Simulation summary

Al₂Sn₄Sr₃ (space group C2/m) | r²SCAN | atomic volume 30 A^3/atom
Al₃NiY₃Zn₂ (space group P6̄2m) | SevenNet-l3i5 (machine-learned potential) | atomic volume 20 A^3/atom
TaMo6 (space group Fmmm) | GGA-PBEsol | atomic volume 16 A^3/atom
Cu2SnBi (space group P3m1) | SevenNet-l3i5 (machine-learned potential) | atomic volume 21 A^3/atom
In2GaAlN4 (space group Amm2), -1% uniaxial strain along [100] | HSE06 | atomic volume 13 A^3/atom
molybdenum monoarsenide (space group Cmcm) | SevenNet-0 (machine-learned potential) | atomic volume 16 A^3/atom
CaLaSSe (space group P4mm) | r²SCAN | atomic volume 26 A^3/atom
Br₃ClCs₂Ge (space group Immm), (001) in-plane biaxial strain of -3% | PET-OMAD-S (machine-learned potential) | atomic volume 34 A^3/atom
AlHg₇ (space group Fm3̄m) | HISS | atomic volume 23 A^3/atom
Mo2Co (space group I4/mcm) | EAM (force field) | atomic volume 14 A^3/atom
SSeSi (space group Pmm2) | LDA | atomic volume 22 A^3/atom
lithium tetraselenophosphate (space group I4̄2m) | PET-OMAD-S (machine-learned potential) | atomic volume 22 A^3/atom
HgSnSr₂ (space group P4/mmm), P4/mmm ordering, 67% unlike pairs | PET-OMAD-S (machine-learned potential) | atomic volume 31 A^3/atom
ordered Ge₀.₇₅Si₀.₂₅ (space group P2₁/m), (001) in-plane biaxial strain of +2% | r²SCAN | atomic volume 23 A^3/atom
Cs2IrF6 (space group Fm-3m) | r²SCAN | atomic volume 20 A^3/atom [experimental value: Cs2IrF6 (P-3m1): volume = 18.78 Å³/atom (296 K, diffraction)]
CoLa₆Sn₂ (space group P6̄2m), (0001) in-plane biaxial strain of +0.75% | PET-OMat-S (machine-learned potential) | atomic volume 31 A^3/atom
SnIn2GeP4 (space group Fmm2) | GGA-PBEsol | atomic volume 23 A^3/atom
C₂IKN₂ (space group C2/m), -1% strain applied along the [010] axis | mBEEF | atomic volume 26 A^3/atom
Ti2Fe3Al (space group P4/mmm), +3% uniaxial strain along [001] | PET-OMat-S (machine-learned potential) | atomic volume 13 A^3/atom
NTi₃Zr₃ (space group P1), at p = 3 GPa | MACE-MPA-0 (machine-learned potential) | atomic volume 18 A^3/atom
ordered Cd₀.₃₇₅Hg₀.₁₂₅Zn₀.₅Se (space group R3m) | Stillinger-Weber (force field) | atomic volume 25 A^3/atom
AuK₃O₂TeTl₂ (space group P4̄m2) | TM | atomic volume 28 A^3/atom
CHf₃N₃Nb (space group Amm2) | TM | atomic volume 11 A^3/atom
Hf2AuAs4 (space group P-4m2) | r²SCAN | atomic volume 19 A^3/atom
Mg2YBiO6 (space group R3) | rSCAN | atomic volume 12 A^3/atom
Al₅NiRu₄ (space group C2/m), -1.5% strain applied along the [010] axis | r2SCAN+rVV10 | atomic volume 13 A^3/atom
ordered In₀.₇₅Ga₀.₂₅N (space group P3m1) | GGA-PBEsol | atomic volume 14 A^3/atom
ditantalum pentoxide (space group Pmmn), +1% strain applied along the [100] axis | GGA-PBEsol | atomic volume 14 A^3/atom [experimental value: unstrained Ta2O5 (Pmmm): volume = 12.73 Å³/atom (diffraction)]
L12 Fe₃Ga, -1% strain applied along the [110] axis | GGA-PBEsol | atomic volume 12 A^3/atom [experimental value: unstrained Fe3Ga (Pm-3m): volume = 12.45 Å³/atom (diffraction)]
iron monosulfide (space group P6̄m2), at p = 6 GPa | r²SCAN (remark: not the ground state; doubtful) | atomic volume 14 A^3/atom [experimental value: FeS (P-62c) at ambient pressure: volume = 15.08 Å³/atom (294 K, diffraction)]
ordered Sr₀.₅Ca₀.₅Si₀.₇₅Ge₀.₂₅N (space group Pm) | HISS | atomic volume 16 A^3/atom
Al₃Cu₂ (space group I4/mmm) | r²SCAN | atomic volume 14 A^3/atom